Nb2CSn MAX phase was studied in PBEsol, where its cell volume per atom equals 15.5 Å³ per atom. Fe2Ni3Ag3 (P4mm) was studied in EAM (force field) (remark: doubtful: it relaxed to a cell whose proportions differ from the given one's by over 8%), where its shear modulus (VRH average) equals 39.85 GPa, its Young's modulus E in the Hill approximation equals 107.6 GPa, its elastic stiffness coefficient c11 equals 163.9 GPa, its elastic stiffness coefficient c12 equals 76.03 GPa, its elastic stiffness coefficient c13 equals 114.2 GPa and its elastic stiffness coefficient c33 equals 144.0 GPa. Within PET-OMat-S (machine-learned potential), AgNi3Al4 (P4/mmm) is found to have a shear modulus (VRH average) of 55.77 GPa, a Young's modulus E in the Hill approximation of 147.2 GPa, an elastic stiffness coefficient c11 of 186.8 GPa, an elastic stiffness coefficient c12 of 113.6 GPa, an elastic stiffness coefficient c13 of 115.8 GPa and an elastic stiffness coefficient c33 of 163.4 GPa. Within HSE06@PBE, a nanosheet of BN is found to have a calculated smallest valence-to-conduction band gap at the same k-point of 6.123 eV. ZrSe (P63/mmc) was studied in PBE, where its average DOS within approximately ±0.2 eV of the Fermi level equals 0.337 states/eV per atom and its mean Fermi velocity ⟨v_F⟩ equals 4.354 10⁵ m/s. Within PBEsol, Na3GaO3 (C2/m) is found to have a CBM effective mass of 0.36 m_e. CaCu5-type LaCu5 (P6/mmm) was studied in r2SCAN, where its N(E_F) equals 0.645 states/eV per atom. Within r2SCAN, In5N2As3 (C2) is found to have an avg. NN distance at the N site (4 neighbors) of 2.210 Å. Within PBEsol, Zr4O7Te (Pmm2) is found to have a heat of formation of -3.04 eV atom⁻¹. HfSiCSn (R3m) was studied in r2SCAN+rVV10 (remark: doubtful: it includes the strain energy of another functional's geometry), where its heat of formation equals 0.25 eV atom⁻¹. Within r2SCAN, Ge (I4/mmm) is found to have an average DOS within approximately ±0.2 eV of the Fermi level of 0.426 states/eV per atom and a mean Fermi velocity ⟨v_F⟩ of 17.10 10⁵ m/s. Li2MgZrO4 (I-4m2) (+0.8% uniaxial strain along [001]) was studied in r2SCAN (remark: without LO-TO splitting), where its highest Γ-point phonon frequency equals 544 cm⁻¹. ZrGeSi2O8 (C2) (-3% biaxial strain in the (100) plane) was studied in HSE06@PBE, where its calculated smallest valence-to-conduction band gap at the same k-point equals 6.356 eV. Within LDA, PbGeAs2 (R3m) (on the lattice of PbSiAs2) is found to have an average DOS within approximately ±0.2 eV of the Fermi level of 0.250 states/eV per atom and a mean Fermi velocity ⟨v_F⟩ of 5.114 10⁵ m/s. Within PBEsol, Sr2RuSnO6 (I4/m) (at 2.5 GPa) (remark: doubtful) is found to have a largest atomic spin magnetic moment of 1.044 μB. Zr5C3Si2 (R-3m) (at 6 GPa) was studied in r2SCAN (remark: doubtful: the average over energy may be far from the value at the Fermi level itself, and can even change the other way), where its average DOS within approximately ±0.2 eV of the Fermi level equals 0.300 states/eV per atom. Within LDA, ordered Hf0.5Zr0.5O2 (Pmmn) (+0.8% biaxial strain in the (001) plane) is found to have a lattice constant a of 3.573 Å, a unit-cell parameter b of 3.573 Å, a unit-cell parameter c of 10.16 Å, a density of 8.548 g/cm^3, a ⟨d_NN⟩ of 2.070 Å and a min. Hf–1NN distance of 2.064 Å. Within LDA, α-Ta5Si3 (I4/mcm) is found to have an average DOS within approximately ±0.4 eV of the Fermi level of 0.381 states/eV per atom. Within r2SCAN, InScO3 (P6_3/mmc) is found to have a calculated smallest valence-to-conduction band gap at the same k-point of 2.954 eV. Within MACE-MPA-0+D3(BJ) (machine-learned potential), Li4TeSeO8 (Amm2) is found to have a cell volume per atom of 11.4 Å³ per atom. Cu5AgSn2 (Pmm2) (on the lattice of Cu5NiSn2) was studied in PBEsol, where its N(E_F) equals 0.272 states/eV per atom. WPt2Te6 (C2/m) was studied in SevenNet-l3i5 (machine-learned potential), where its heat of formation equals -0.24 eV atom⁻¹. Within WC, beta-Si3N4 (P63/m) (-2.4% biaxial strain in the (0001) plane) is found to have a calculated bandgap of 3.76 eV. As measured, unstrained Si3N4 (amorphous) has a band gap of 5.0 eV (stoichiometric). W3MoS4Se4 (P3m1) (-3% biaxial strain in the (0001) plane) was studied in PBE+D3(BJ), where its cell volume per atom equals 17.6 Å³ per atom. alpha-quartz SiO2 (P3221) (-0.5% biaxial strain in the (0001) plane) was studied in PBE, where its static dielectric constant ε_0 equals 4.6. When unstrained SiO2 (quartz, P3121) is measured, the static permittivity is 4.3 (293 K). Within PBEsol, LaBiGa2O6 (P-3m1) is found to have a density of 7.055 g/cm^3, a ⟨d_NN⟩ of 2.012 Å, a lattice constant a of 3.709 Å, a unit-cell parameter c of 11.52 Å and an avg. NN distance at the Ga site (2 neighbors) of 1.848 Å. Within MACE-MPA-0+D3(BJ) (machine-learned potential), BiSbSe2Te (R3m) is found to have a lowest optical phonon frequency at Γ (imaginary shown as negative) of 50.10 cm⁻¹. Within PBE+D3(BJ), InGa3Te2Se2 (P3m1) (+1% biaxial strain in the (0001) plane) is found to have a cell volume per atom of 28.7 Å³ per atom. Within PET-OMat-S+D3(BJ) (machine-learned potential), trigonal Te (P3121) (-1.6% biaxial strain in the (0001) plane) (remark: without LO-TO splitting) is found to have a highest Γ-point phonon frequency of 134 cm⁻¹. When unstrained Te (P3221) is measured, the highest zone-centre phonon is 142 cm⁻¹ (Raman). Within HSE06@PBE, PbBr4 (P-43m) is found to have a calculated smallest valence-to-conduction band gap at the same k-point of 1.478 eV. Within PBEsol, D023 HfAl3 (I4/mmm) (+1% biaxial strain in the (110) plane) is found to have a cell volume per atom of 17.1 Å³ per atom. Within PBE, AgTe3 (Im-3m) is found to have a lattice constant a of 6.146 Å, a density of 7.020 g/cm^3, a ⟨d_NN⟩ of 3.073 Å, a min. Ag–1NN distance of 3.073 Å and a maximum first-shell bond length around silver of 3.073 Å.